Simulation summary

Formula	Space group	Case	experiment	Method	Remark	Formation energy [eV per atom]
ZrScHg6	P-6m2, #187	-	-	DFT-r2SCAN	-	-0.20
Si3GeO8	P3m1	-	-	DFT-PBEsol	doubtful: it includes the strain energy of another functional's geometry	-2.53
ordered MoS1.25Se0.25Te0.5	Cm, #8	sheet, 1L	-	DFT (LDA)	-	-0.75
B1 LaTe	-	-	formation enthalpy -1.447 eV/atom (298 K, Knudsen effusion mass spectrometry)	PET-OMat-S (machine-learned potential)	-	-1.60
Ti4TaNb2Al9	Pmmm, #47	-	-	MACE-MPA-0 (machine-learned potential)	-	-0.36
Sc2ZnSnO6	R3, #146	-	-	DFT-PBE	doubtful: it includes the strain energy of another functional's geometry	-2.46
Ni4Bi3AsP4	P1, #1	-	-	AM05	doubtful: it includes the strain energy of another functional's geometry	-0.16
W2Mo2S7Se	Pm	sheet, 1 layer	-	PBE+D3(BJ)	-	-0.84
CuTiCrS4	Imma, #74	-	-	SevenNet-0 (machine-learned potential)	-	-0.93
ordered GaP0.4As0.6	Imm2, #44	-	-	DFT-r2SCAN	-	-0.48
GeC3Si12	I-4m2	-	-	PET-MAD-S 1.6 (machine-learned potential)	-	0.24
IrSi	P2_13, #198	-	IrSi (Pnma): formation enthalpy -134 kJ/mol (298 K)	r²SCAN+rVV10	doubtful: it includes the strain energy of another functional's geometry	-0.61
Ba6N2BiAs	Fm-3m, #225	-	-	DFT (LDA)	doubtful: it includes the strain energy of another functional's geometry	-1.06
Zn2PBr	R3m, #160	sheet, 1L	-	BLYP+D3	-	-0.43
rutile-type SiO2	-	-	formation enthalpy -874.4 kJ/mol (stishovite, 298 K)	DFT-PBE	doubtful: it includes the strain energy of another functional's geometry	-2.52
hexagonal GaTe	-	-	GaTe (C2/m): formation enthalpy -78.8 kJ/mol, or -0.40835 eV/atom (298 K, calorimetry)	MS2	doubtful: it includes the strain energy of another functional's geometry	-0.34
2H-SnS2	P-3m1	-	formation enthalpy -153.6 kJ/mol (hexagonal, 298.15 K)	r²SCAN+D3(BJ)	doubtful: it includes the strain energy of another functional's geometry	-0.58
ordered Ca3Si0.5Ge0.5N	Fm-3m, #225	-	-	DFT (LDA)	-	-0.88
Ti3SnO8	P3m1, #156	-	-	DFT-PBEsol	-	-2.61
SrAlGe	P-6m2, #187	-	-	SevenNet-l3i5 (machine-learned potential)	-	-0.48
Sn3S3TeSe2	-	sheet	-	DFT-PBE	-	-0.28
ordered WSe1.5Te0.5	C2/m, #12	sheet, 1L	-	r²SCAN+D3(BJ)	-	-0.38
InGaAlN3	P2_1, #4	-	-	DFT-r2SCAN	doubtful: it includes the strain energy of another functional's geometry	-0.75
ordered HfSe1.5Te0.5	Cm, #8	-	-	vdW-DF-C09	doubtful: it includes the strain energy of another functional's geometry	-1.24
Si5C3	P-43m	-	-	PET-OMat-S (machine-learned potential)	-	0.14
ordered InGa0.5Al0.5S3	R3, #146	-	-	DFT-PBEsol	-	-0.68
ordered In0.5Ga0.5Se0.5Te0.5	Pm, #6	-	-	PET-OMat-S+D3(BJ) (machine-learned potential)	-	-0.38
CsCl-type IrGa	Pm-3m, #221	-	formation enthalpy -86.6 kJ/mol, or -0.449 eV per atom (give or take 0.019, by direct synthesis calorimetry)	DFT (LDA)	-	-0.42
TaNb3Se16I2	I222	-	-	DFT-PBEsol	-	-0.60
ordered Hf0.5Ti0.5SiGe	P2, #3	-	-	DFT-PBEsol	-	-0.56
Ge2NBr	Pmn2_1, #31	sheet, 1L	-	DFT (LDA)	-	-0.28
Nb3Sb	Pm-3n, #223	-	-	rSCAN	-	-0.35